Simulation summary

Within LDA, Ga4AlAsBi4 [#44] (keeping the Ga4AlAsSb4 lattice) is found to have a density of states within about 0.2 eV of the Fermi energy of 0.054 states/eV per atom.

uranium antimonide (USb2) [#129] (uniaxially strained by +1.5% along [100], zero transverse strain) was studied in PBEsol, where its net magnetic moment μ equals 0.00 μB/atom.

NiCoCr6Mo2Nb2 [#10] was studied in MACE-MPA-0 (machine-learned potential), where its minimum optical phonon frequency ω_min at the Γ point (imaginary modes negative) equals -32.48 cm-1.

Within PBEsol, intermetallic Co2PtNi [#38] (biaxial ε∥ = -1.5%, (100) plane) (remark: doubtful) is found to have an εzz (z normal to the (100) plane) of 1.073 %.

Hg3Cd3S4Te2 [#156] was studied in PBEsol, where its computed bandgap energy equals 0.00 eV.

Experimentally, unstrained TaSe2 (P63/mmc) has a volume of 21.58 Å³/atom (diffraction). Within r2SCAN+D3(BJ), 6R-TaSe2 [#160] (ε_[11-20] = -1%, uniaxial) is found to have a volume of 21.8 Å³ per atom.

Within LDA, ordered Zr2Te2.5S0.5 [#12] (biaxial ε∥ = -1.5%, (010) plane) (remark: doubtful) is found to have a density of states within about 0.2 eV of the Fermi energy of 0.378 states/eV per atom.

intermetallic FeRhCo2 [#123] was studied in TPSS (remark: doubtful: it includes the strain energy of another functional's geometry), where its E_form equals 0.04 eV/atom.

potassium sodium tantalum oxide (K2NaTa3O9) [#164] was studied in MVS, where its computed direct band gap equals 3.144 eV.

C16H10ZnN4O2 [P-1] was studied in HSE06+D3(BJ) (remark: doubtful: the cell isn't fully relaxed), where its computed direct band gap equals 3.502 eV and its hole conductivity effective mass (directional harmonic mean) equals 2.700 mₑ.

C10H34N4Li2O22P4 [#2] was studied in HSE06+D3, where its volume equals 8.4 Å³ per atom.

ordered Cs2NaSb0.5P0.5 [#187] was studied in PBEsol, where its mass per unit volume equals 3.784 g/cm^3, its mean NN distance equals 3.467 angstrom, its a-axis length equals 5.525 angstrom, its lattice parameter c equals 12.12 angstrom and its average distance from the Na site to its 3 nearest neighbors equals 3.190 angstrom.

Within HSE06, molybdenum arsenide (MoAs) [#194] is found to have a volume of 15.8 Å³ per atom.

Within r2SCAN+rVV10, C5FeSe5 [#15] is found to have a computed direct band gap of 1.869 eV.

Within PBEsol, zinc palladium boride (Zn2Pd6B) [#225] is found to have a computed bandgap energy of 0.00 eV.

platinum nickel germanide (Pt5Ni2Ge4) [#156] was studied in r2SCAN, where its E_form equals -0.30 eV/atom.